{"formula": "Br3 Cs1 K2", "sg": "Immm, no. 71", "case": "(010)-oriented surface, 3.4 Å thick", "xc": "DFT (PBEsol)", "ionization energy [eV]": 5.75}
{"formula": "Hf2 Mo1 Pd1", "sg": "P4/mmm, no. 123", "case": "(110)-oriented surface, 9.3 Å thick", "xc": "hybrid DFT (HSE06)", "remark": "doubtful: it includes the strain energy of another functional's geometry", "E_surf [J m-2]": 2.20}
{"formula": "Ge1 S2", "sg": "P4₂/nmc, no. 137", "case": "substitutional I on the S site (IS), substituted fraction x = 1/16", "xc": "DFT-LDA", "remark": "doubtful: it includes the strain energy of another functional's geometry", "substitution energy E_sub [eV]": 1.08}
{"formula": "thortveitite-type Sc₂Ge₂O₇", "case": "substitutional Li on the Ge site (LiGe), doped with 12.5% lithium", "xc": "DFT (PBEsol)", "remark": "doubtful: the cell isn't fully relaxed", "theoretical largest energy gap near the Fermi level [eV]": 3.463, "theoretical E_gap (HOMO-LUMO) [eV]": 0.238}
{"formula": "C2 Hf1 Ti2", "sg": "R3̄m, no. 166", "case": "(112̄0)-oriented surface, 6.3 Å thick", "xc": "SOGGA", "remark": "doubtful: it includes the strain energy of another functional's geometry", "E_surf [J m-2]": 3.14}
{"formula": "Ruddlesden-Popper Sr₂TiO₄", "case": "substitutional As on the O site (AsO) (next to 1 Ti), substituted fraction x = 1/20", "xc": "DFT (r2SCAN)", "theoretical largest energy gap near the Fermi level [eV]": 0.783, "theoretical E_gap (HOMO-LUMO) [eV]": 0.000, "experimental value": "undoped Sr2TiO4 (I4/mmm): band gap 3.5 eV (powder, UV-Vis against BaSO4)"}
{"formula": "Li2ZrO3", "sg": "Cmmm", "case": "(100) surface, 8.4 Å film", "xc": "DFT (r2SCAN)", "ionization energy [eV]": 5.94}
{"formula": "N1 O2 Zr8", "sg": "P3̄m1, no. 164", "case": "(101̄0)-oriented surface, 17.5 Å thick", "xc": "DFT-LDA", "remark": "doubtful: it includes the strain energy of another functional's geometry", "E_surf [J m-2]": 1.78}
{"formula": "Al1 Cs1 F4 H4 O2", "sg": "C2/c, no. 15", "case": "neutral H self-interstitial (Hᵢ), periodic cell with 24 atoms", "xc": "hybrid DFT (HSE06)", "theoretical largest energy gap near the Fermi level [eV]": 5.610, "theoretical E_gap (HOMO-LUMO) [eV]": 5.610, "M_tot per cell [μ_B]": 1}
{"formula": "Cd3 Mg4 Mn1 S4 Te4", "sg": "Cm, no. 8", "xc": "SevenNet-0 (machine-learned potential)", "speed of sound (shear waves, polycrystal) [km s⁻¹]": 1.774, "θD from the mean sound velocity [K]": 193.8}
{"formula": "Ce1 Ru1 Sn1", "sg": "C2/m, no. 12", "case": "(001)-oriented surface, 19.2 Å thick", "xc": "MGGAC", "workfunction [eV]": 4.19}
{"formula": "Au6 Cu5 Ni1", "sg": "Immm, no. 71", "case": "(001)-oriented surface, 11.9 Å thick", "xc": "hybrid DFT (HSE06)", "theoretical Eg [eV]": 0.00}
{"formula": "Pt14 V1 Zn1", "sg": "P4/mmm, no. 123", "case": "substitutional Pd on the Pt site (Pd_Pt) (site 1 of 5), substituted fraction x = 1/28", "xc": "HISS", "average DOS within approximately ±0.4 eV of the Fermi level [states/eV per atom]": 0.672}
{"formula": "S4 Sn1 Y5", "sg": "I4/m, no. 87", "case": "substitutional Br on the S site (BrS), substituted fraction x = 1/12", "xc": "DFT (r2SCAN)", "average DOS within approximately ±0.4 eV of the Fermi level [states/eV per atom]": 0.391}
{"formula": "As1 P5 S2 Sc8", "sg": "Immm, no. 71", "xc": "DFT (r2SCAN)", "average distance between P and its 6 nearest neighbours [Å]": 2.650}
{"formula": "Mn3 Sn1", "sg": "P6₃/mmc, no. 194", "case": "substitutional Bi on the Sn site (BiSn), substituted fraction x = 1/6", "xc": "DFT (r2SCAN)", "average DOS within approximately ±0.4 eV of the Fermi level [states/eV per atom]": 0.968, "degree of spin polarisation around EF [%]": -12.28, "M_tot per cell [μ_B]": 47.79, "largest on-site spin moment [μ_B]": 2.775}
{"formula": "As1 B7 P4 Sb2", "sg": "Cm, no. 8", "case": "neutral Sb vacancy (VSb) (site 1 of 2), vs. pure elements, 28 atoms/cell", "xc": "DFT (PBEsol)", "energy of formation [eV]": 3.92}
{"formula": "H5 Rb3 Zn1", "sg": "I4/mcm, no. 140", "case": "substitutional Sb on the Zn site (SbZn), substituted fraction x = 1/4", "xc": "AM05", "M_tot per cell [μ_B]": 1.002, "largest on-site spin moment [μ_B]": 0.192}
{"formula": "CaZn2Sb2", "sg": "Amm2", "case": "(010) surface, 12.9 Å film", "xc": "DFT-LDA", "average DOS within approximately ±0.2 eV of the Fermi level [states/eV per atom]": 0.090}
{"formula": "Mg3 Ni4 Ti1", "sg": "P4/mmm, no. 123", "xc": "HISS", "theoretical Eg [eV]": 0.00}
{"formula": "Cd2 Se1 Te1", "sg": "P3m1, no. 156", "xc": "PBE0", "theoretical largest energy gap near the Fermi level [eV]": 1.682, "theoretical E_gap (HOMO-LUMO) [eV]": 1.682}
{"formula": "As1 Hf2 Mg2 Sb1", "sg": "Cmcm, no. 63", "xc": "optB88-vdW", "theoretical Eg [eV]": 0.00}
{"formula": "Nb3 Te4", "sg": "P6₃/m, no. 176", "case": "substitutional Ca on the Nb site (CaNb), substituted fraction x = 1/12", "xc": "r²SCAN+D3(BJ)", "substitution energy E_sub [eV]": -0.93}
{"formula": "Nb1 Ti1", "sg": "P4/mmm, no. 123", "case": "(110)-oriented surface, 9.7 Å thick", "xc": "r²SCAN+SOC", "average DOS within approximately ±0.2 eV of the Fermi level [states/eV per atom]": 1.502}